## B1 ScN, (001) biaxial strain, ε = +0.5%
MACE-MPA-0 (machine-learned potential) results
volume per atom: 12 Å^3/atom
measured: unstrained ScN (Fm-3m): volume = 10.94 Å³/atom (diffraction)

## tilasite (CaMgAsO<sub>4</sub>F)
HSE06 results
theoretical smallest direct gap: 6.232 eV
m<sub>h</sub>* (harmonic average over directions): 4.771 m_0